First-principles data

We ran r²SCAN on Ti2NbC (titanium niobium carbide) (C2/m) and found that its r2SCAN electron-phonon resistivity at room temperature in the lowest-resistivity direction, including any SOC correction is 25.91 micro-ohm cm.
We ran r²SCAN on Ta6GaC4 (tantalum gallium carbide) (Cmcm) and found that its bulk resistivity at room temperature is 65.1 micro-ohm cm.
We ran Boltzmann equation in the hybrid HSE06 on Ruddlesden–Popper Sr3Ti2O7 (I4/mmm) (temperature: 300) and found that its average κL at room temperature (HSE06, BTE) is 4.44 W/m-K, its lowest principal lattice thermal conductivity (LTC) at room temperature from an HSE06 phonon BTE calculation is 2.62 W/m-K, its lattice thermal conductivity anisotropy ratio κ_max/κ_min at room temperature (BTE, HSE06) is 2.04, its mean relative phonon linewidth at room temperature (BTE, HSE06) is 4.46 % and its proportion of lattice thermal conductivity due to interband phonon tunnelling at room temperature (Boltzmann transport, HSE06) is 18.84 %.
We ran r²SCAN on a (001)-oriented Ruddlesden–Popper Zr2Ba3O7 surface and found that its surface energy per unit area is 0.59 J/m^2.
We ran r2SCANh on pyrochlore Pt2Lu2O7 and found that its total (electronic + ionic) dielectric constant is 13.9.
When Ni2HfSb (nickel hafnium antimonide) (P63/mmc) is calculated with r²SCAN, the V/N is 15.5 Å³ per atom.
We ran r2SCAN+U on GeVO5P (P21/c) and found that its maximum local magnetic moment is 1.52 μB, its μ_0M_s is 0.00 T and its E(lowest non-FM order) − E(FM) is -1 meV per magnetic atom.
In experiments on Cu6Sn5 (C2/c), the volume is 17.78 Å³/atom (diffraction). We ran r²SCAN on Cu6Sn5 (C2/c) and found that its V/N is 17.7 Å³ per atom.
We ran r²SCAN on Ta3Te4 (tantalum telluride) (P63/m) and found that its phonon-limited resistivity at room temperature along the most conductive direction (r2SCAN) is 95.20 micro-ohm cm, its resistivity anisotropy ρ_max/ρ_min (r2SCAN) is 15.62, its electrical resistivity due to phonon scattering at 77 K, calculated with Ziman's formula and the r2SCAN functional is 54.56 micro-ohm cm, its temperature coefficient of resistivity (TCR) due to electron-phonon scattering at room temperature, calculated with r2SCAN is 0.343 % per K, its Drude relaxation time at room temperature (r2SCAN) is 4.9 fs and its Drude plasma frequency calculated with r2SCAN is 1.98 eV.
We ran r²SCAN on Ca5Si2N6 (C2/c) and found that its maximum over directions of the r2SCAN lattice thermal conductivity (LTC) at room temperature is 2.87 W/m-K.
When In2Sn3S7 (P21/m) is calculated with Boltzmann equation in r2SCAN+rVV10, the average frequency-normalised phonon linewidth at room temperature (Boltzmann transport, r2SCAN) is 15.38 %.
We ran Meep, on r2SCAN on HfNbC2 (hafnium niobium carbide) (I41/amd) and found that its ER of the wire-grid polarizer (WGP) at 365 nm is 32.6 dB and its wire-grid polarizer transmittance at 365 nm is 64 %.